Simulation summary

Experimentally, WIr3 (P63/mmc) has a volume of 14.35 Å³/atom (diffraction).
Q: What does optB88-vdW give for D019 WIr₃?
A: The volume is 14.7 Å³ per atom.

Task: estimate the PBEsol result for BaSr3Si6 [Amm2].
Answer: volume 24.5 Å³ per atom

Q: What does PET-OMat-S (machine-learned potential) give for Sn₂HgBi₂ [P4/mbm]?
A: The volume is 32.2 Å³ per atom.

In the lab, AgCl (Fm-3m) shows a volume of 21.33 Å³/atom (diffraction).
Task: estimate the PET-MAD-S 1.6 (machine-learned potential) result for AgCl (silver chloride) [R3m].
Answer: volume 26.9 Å³ per atom

Experiment gives CdF2 (Fm-3m) a volume of 13.03 Å³/atom (diffraction).
Task: estimate the r²SCAN+SOC result for CdF2 [P42/mnm].
Answer: volume 15.3 Å³ per atom

Q: What does LDA give for LaTi2O6 [I-42m]?
A: The volume is 12.3 Å³ per atom.

Task: estimate the PET-OMat-S (machine-learned potential) result for LaZnGa₃ [P2₁/m].
Answer: volume 20.4 Å³ per atom

Task: estimate the r2SCAN result for GdNi₄Ge [Cmmm].
Answer: volume 13.8 Å³ per atom

Experimentally, SrZrO3 (Pnma) has a volume of 13.79 Å³/atom (diffraction).
Task: estimate the TM result for tetragonal strontium zirconate [I4/mcm].
Answer: volume 14.0 Å³ per atom

Q: What does r2SCAN give for K₂PdTe₂ [Immm]?
A: The volume is 32.8 Å³ per atom.

Task: estimate the HSE06 result for CsRb₂Ag₃P₂ [R-3m].
Answer: volume 30.1 Å³ per atom

Q: What does MACE-MPA-0 (machine-learned potential) give for ZrRhAs [Pnma]?
A: The volume is 16.8 Å³ per atom.

Q: What does PBEsol give for Li₄Tl₂ICl₅ [I-42m]?
A: The volume is 24.2 Å³ per atom.

Q: What does SOGGA11 give for Hf₂Au₂In [P4₂/mnm]?
A: The volume is 20.3 Å³ per atom.

Q: What does PET-OMat-S (machine-learned potential) give for Cs₂CuNiAs₂ [P1]?
A: The volume is 31.4 Å³ per atom.

Q: What does r2SCAN give for MoCrC [P3m1]?
A: The volume is 11.2 Å³ per atom.

Task: estimate the PET-MAD-S 1.6 (machine-learned potential) result for HfZr₃Se₆ [R3].
Answer: volume 23.8 Å³ per atom

Task: estimate the MACE-MPA-0 (machine-learned potential) result for Cu2Zn3HgB2Se8 [C2].
Answer: volume 21.2 Å³ per atom

Task: estimate the HSE06 result for YMo4Cu3O12 [Im-3].
Answer: volume 10.7 Å³ per atom

Q: What does SevenNet-l3i5 (machine-learned potential) give for Cd2OSe [Pnma]?
A: The volume is 21.5 Å³ per atom.

In experiments on CsAsF4 (P21), the volume is 21.10 Å³/atom (diffraction).
Task: estimate the PET-MAD-S 1.6 (machine-learned potential) result for CsAsF₄ (cesium tetrafluoroarsenate(III)) [C2].
Answer: volume 21.3 Å³ per atom

Q: What does r2SCAN give for Mo₂CSi [P-6m2]?
A: The volume is 12.5 Å³ per atom.

When ScAs (Fm-3m) is measured, the volume is 20.39 Å³/atom (diffraction).
Q: What does PBEsol give for ScAs [Cmcm]?
A: The volume is 20.2 Å³ per atom.

Q: What does r2SCAN give for In₁₀AlGaP₁₂ [Cm]?
A: The volume is 24.8 Å³ per atom.